## BiInSe3 (bismuth indium selenide) in R3m
HSE06@PBE results
calculated band gap: 0.9 eV
observed: BiInSe3 (alloy, R-3m): band gap = 0.85 eV (film, optical)

## Pd in Fm-3m, (110) surface, 12.5 Å film
revPBE results
remark: doubtful
DOS near EF (about ±0.2 eV): 2.293 states/eV per atom